First-principles data

At the r2SCAN+rVV10 level, a two-dimensional structure of H2CrO2 (No. 36) (2 layers) (remark: not the ground state) shows a vertical distance between the top and bottom atoms of 11.49 Å and an average interlayer spacing of 5.534 Å.

At the PBE level, a neutral vacancy on the Al sublattice (V_Al) (6-fold site) in YScAlN3 (No. 6) (24-atom cell) shows an average outward relaxation of the first-neighbor shell around the defect of 0.147 Å and a maximum host-atom displacement Δr_max of 0.209 Å.

According to PET-OMAD-S (machine-learned potential), Cu3BrI2 (No. 44) has a formation energy from the elements of -0.26 eV atom⁻¹.

At the LDA level, the (001) surface of TiMo2 (Fmmm) (19.7 Å film) shows a DOS within ~0.2 eV of EF of 1.029 states/eV per atom.

At the PBEsol level, As substituting for Si (site 3 of 4) in ZrPt3Si4 (Pm) (1 in 16) (remark: doubtful: it includes the strain energy of another functional's geometry) shows a substitutional energy of 0.36 eV.

According to WC, Li4Mg (100) (No. 12) (20.5 Å film) has a computed band gap of 0.00 eV.

At the rSCAN level, a neutral vacancy on the Zn sublattice (V_Zn) in C15 MgZn2 (No. 227) (24-atom cell, Mg-rich) (remark: doubtful: it includes the strain energy of another functional's geometry) shows an E_f of 0.48 eV.

At the PBEsol level, cubic TiH2 (110) (9.3 Å film) shows a DOS within ~0.2 eV of EF of 0.556 states/eV per atom.

At the PBEsol level, ordered Sn0.5Ge0.5S2 (No. 82) shows a computed band gap of 1.97 eV.

According to PBEsol, a film, in (11-20) orientation, of VSe (about 7 Å thick, with P for the outermost Se) has a vacuum work function of 4.91 eV.

At the r2SCAN level, a neutral O interstitial in L12 Pt3Pb (Pm-3m) (32-atom cell) shows a DOS within ~0.4 eV of EF of 0.406 states/eV per atom.

According to r2SCAN, C substituting for N (C_N) (next to 1 In, 2 Sc and 3 Y) in ordered YSc0.5In0.5N2 (No. 119) (1 in 16) (remark: doubtful: it includes the strain energy of another functional's geometry) has a substitutional energy of 3.74 eV.

At the PBE0@PBE level, Ca2PbF6 (10-10) (No. 164) (13.9 Å film) shows a computed band gap of 6.88 eV.

According to PBEsol, RbK2AuO (P4/mmm) has a formation energy from the elements of -0.67 eV atom⁻¹.

According to PBE, Ru2FePb (No. 225) has a mean magnitude of the group velocity on the Fermi surface of 3.761 10⁵ m/s and a largest local spin magnetic moment μ_spin of 3.240 μ_B.

At the PBEsol level, S substituting for N (S_N) (site 6 of 8) in ordered Si0.5Ge2.5N4 (No. 9) (1 in 16) shows a cell length a of 8.262 Å, a length of lattice vector b of 14.20 Å, a lattice constant c of 5.968 Å, an average distance from the dopant site to its 3 nearest neighbors of 2.294 Å and a ΔV/V (per-atom volumes) of 3.418 %.

According to HSE06+D3(BJ), CdHg2Te3 (010) (No. 44) (13.8 Å film) has an electron affinity of 4.20 eV.

Measurements on CdAg (Pm-3m) find a volume of 18.46 Å³/atom (diffraction). According to PBEsol, CdAg (No. 123) has a mean atomic volume of 18.1 Å³ per atom.

According to PBEsol, La substituting for Ba (La_Ba) in Ba2CaWS6 (No. 87) (1 in 6) (remark: doubtful) has a total spin magnetic moment of the cell of 0.324 μ_B and a largest local spin magnetic moment μ_spin of 0.072 μ_B.

In experiments on undoped MgTe (β, wurtzite, P63mc), the band gap is 3.49 eV (direct). At the B3LYP level, a neutral vacancy on the Mg sublattice (V_Mg) in wurtzite MgTe (under -0.75% of biaxial strain in the (0001) plane, 36-atom cell) (remark: doubtful: the step to a band edge, which was taken from another method's bands, may not hold here) shows a computed maximum bandgap in the neighbourhood of the Fermi energy of 2.561 eV and a computed E_gap (HOMO-LUMO) of 0.586 eV.

According to SCAN, InAlGaN3 (No. 8) has a mean atomic volume of 12.3 Å³ per atom.

At the r2SCAN+D3(BJ)+SOC level, La2YScO6 (010) (No. 8) (7.5 Å film) (remark: doubtful: it includes the strain energy of another functional's geometry) shows a specific surface energy of 1.15 J m-2.

According to PBEsol, the (111) surface of GdPt3 (Pm-3m) (11.8 Å film) has a vacuum work function of 4.32 eV.

According to PBE+D3(BJ), C substituting for N (C_N) (site 2 of 6) in ordered Al0.5In0.5N (No. 156) (1 in 24) (remark: doubtful) has a substitutional energy of 3.19 eV.

At the LDA level, Sc4CuAgAl2 (P4/mmm) shows a computed band gap of 0.00 eV.

At the r2SCAN level, neutral Ta on the W site (Ta_W) in TaWN2 (No. 44) (32-atom cell, from the pure elements) shows an E_f of -2.33 eV.

At the HSE03 level, Al2GaNP2 (11-20) (No. 156) (7.3 Å film) shows a computed min. direct gap of 2.091 eV.

According to Stillinger-Weber (force field), Zn2Cd2SSeTe2 (Pmm2) has a mean atomic volume of 27.2 Å³ per atom.

At the PBE level, γ′-NbCo3 (111) (6.2 Å film) shows a DOS within ~0.2 eV of EF of 1.735 states/eV per atom.

At the MACE-MPA-0 (machine-learned potential) level, the (11-20) surface of CuZnSTe (R3m) (7.6 Å film) shows a specific surface energy of 0.32 J m-2.

As measured, Co (fcc, Fm-3m) has a work function of 5 eV. At the WC level, beta-Co (111) (10.0 Å film) shows a vacuum work function of 4.07 eV.

At the PBE level, the (11-20) surface of CuPt-ordered InGaAs2 (R3m) (6.2 Å film) shows an ionisation energy of 4.85 eV.